According to AM05, CaH2GeO4 in I-42d, no. 122 (at 6 GPa) has a calculated smallest direct gap of 4.679 eV.

At the DFT (r2SCAN) level, rock salt potassium bromide in Fm-3m, no. 225 shows a calculated smallest direct gap of 5.078 eV. When it is measured, the band gap is 7.4 eV.